Simulation summary

Crystal; Space group; System; Functional; Remark; Result; expt.
B2 PtTi; Pm-3m; -; r2SCAN; -; "density of states within about 0.2 eV of the Fermi level 1.338 states/eV per atom; mean Fermi velocity 4.021 10⁵ m/s; elastic constant C11 169.3 GPa; elastic constant C12 217.9 GPa; elastic constant C44 49.18 GPa"; -
TiSi; Cmmm; biaxial ε∥ = -1.5%, (001) plane; PET-OMAD-S (machine-learned potential); -; volume 13.8 Å³ per atom; -
MnFePtNi; Pmmm; +1.5% biaxial (001) strain at constant perpendicular cell length; PET-OMat-S (machine-learned potential); -; "energy relative to the unstrained cell 5.020 meV/atom; mean in-plane stress, positive in tension 4.025 GPa"; -
V2MoReS8; -; nanosheet, +3% in-plane uniaxial strain perpendicular to the shortest lattice vector; PBE; -; transverse strain in the plane -0.629 %; -
GaAlAsSb; Pmm2; uniaxial strain ε = +2% along [100]; PBE; -; "longest distance from Al to its first shell of neighbours 2.655 Å; mean transverse strain -0.475 %"; -
Co2Ag3Cu11; P3m1; -; PBE; -; "density of states within about 0.4 eV of the Fermi level 0.655 states/eV per atom; largest spin moment on one atom 0.001 μB"; -
Mo; -; -; CHGNet 0.3.0 (machine-learned potential); -; volume 15.9 Å³ per atom; volume 15.59 Å³/atom (diffraction)
ZrTi3O8; P2; uniaxial strain ε = +1.6% along [001]; r2SCAN; -; volume 10.8 Å³ per atom; -
Mg2MnZnO4; P4mm; -; SevenNet-l3i5 (machine-learned potential); not the ground state; lowest optical phonon at the zone centre (negative if imaginary) 106.7 cm⁻¹; -
TlGaTe2; -; sheet, +1.5% uniaxial strain in its plane, at right angles to a shortest lattice vector; revPBE; doubtful; ionization potential 4.60 eV; -
InSb; -; biaxial ε∥ = +2%, (111) plane; PBE+D4; without LO-TO splitting; top optical phonon 173 cm⁻¹; unstrained InSb (zincblende, F-43m): highest zone-centre phonon 179.6 cm⁻¹ (300 K, polarized micro-Raman)
B2NP; P3m1; uniaxial strain ε = -0.5% along [1-100]; PBEsol; -; "energy relative to the unstrained cell 0.322 meV/atom; uniaxial stress, positive in tension -2.283 GPa"; -
zircon (ZrSiO4); -; uniaxial strain ε = -3% along [110]; rigid-ion Morse (force field); -; volume 10.8 Å³ per atom; unstrained ZrSiO4 (I41/amd): volume 10.99 Å³/atom (diffraction)
Co2Ni2GeSi3; Pm; +0.8% biaxial strain in the (001) plane; WC; -; calculated band gap 0.00 eV; -
Na2PO8Br; P3; -; PBEsol; -; volume 27.0 Å³ per atom; -
La2GaAlS6; P4/mmm; -; PBEsol; -; energy of formation -1.30 eV per atom; -
SnC; R3m; -; PBE; -; "density 6.609 g/cm³; mean distance to the nearest neighbour 2.200 Å; lattice constant a 3.594 Å; lattice constant c 44.06 Å; mean distance from the Sn site to its 4 nearest neighbours 2.201 Å"; -
In2GaAlO6; P-6m2; ε = +2.25% along [0001], all other strain components zero; PBE; -; "energy relative to the unstrained cell 4.890 meV/atom; uniaxial stress, positive in tension 5.785 GPa"; -
Ni4GeSi3; Pm; -; GFN1-xTB (tight binding); "doubtful: it relaxed to a cell whose proportions differ from the given one's by over 8%; without LO-TO splitting"; top optical phonon 296 cm⁻¹; -
Ti4Ga3Al; Pmmm; -; RPBE; -; energy of formation -0.44 eV per atom; -
beta-cristobalite SiO2; Fd-3m; -; HSE06; -; calculated band gap 7.09 eV; SiO2 (quartz, P3121): band gap 9.0 eV (approximate)
Fe7Al2Ga2; P-6m2; -; MACE-MPA-0 (machine-learned potential); -; energy of formation -0.07 eV per atom; -
SrMgS2; R-3m; -; PET-MAD-S 1.6 (machine-learned potential); -; energy of formation -2.04 eV per atom; -
CuGaTe2; R-3m; -; PBEsol; -; "density 7.377 g/cm³; mean distance to the nearest neighbour 2.763 Å; lattice constant a 3.963 Å; lattice constant c 19.28 Å; mean distance from the Ga site to its 6 nearest neighbours 2.867 Å"; CuGaTe2 (chalcopyrite, I-42d): density 5.99 g/cm³
GeSSe; -; nanosheet, +1.2% in-plane uniaxial strain perpendicular to the shortest lattice vector; PBE; doubtful: the gap is so narrow that the bands may be crossed or inverted; calculated smallest direct gap 0.704 eV; -
V2S5; Cmmm; -; PET-OMat-S (machine-learned potential); -; energy of formation -0.39 eV per atom; -
Hg4S3Te; I-42m; -; LDA; -; calculated band gap 0.00 eV; -
ZrNb4AlN6; P3m1; -; PBEsol; -; density of states within about 0.4 eV of the Fermi level 0.366 states/eV per atom; -
Al2PSb; P-4m2; -; MACE-MPA-0 (machine-learned potential); -; "elastic constant C44 44.76 GPa; Poisson's ratio (Hill average) 0.294; Vickers hardness (empirical estimate) 5.202 GPa; longitudinal speed of sound in a polycrystal 5.832 km/s; transverse speed of sound in a polycrystal 3.152 km/s; elastic Debye temperature 359.4 K"; -
Lu; P63/mmc; -; MACE-MPA-0 (machine-learned potential); -; volume 29.1 Å³ per atom; volume 29.50 Å³/atom (diffraction)
ScYAl2O6; P-3m1; -3% biaxial (0001) strain at constant perpendicular cell length; GLLB-SC; -; hole mass (harmonic mean over directions) 1.313 m_e; -
Sr2ZrTaO6; P4/mmm; -; PET-OMat-S (machine-learned potential); -; "shear modulus (Hill average) 74.36 GPa; Young's modulus (Hill average) 193.8 GPa; elastic constant C11 331.0 GPa; elastic constant C12 79.14 GPa; elastic constant C13 81.78 GPa; elastic constant C33 329.5 GPa"; -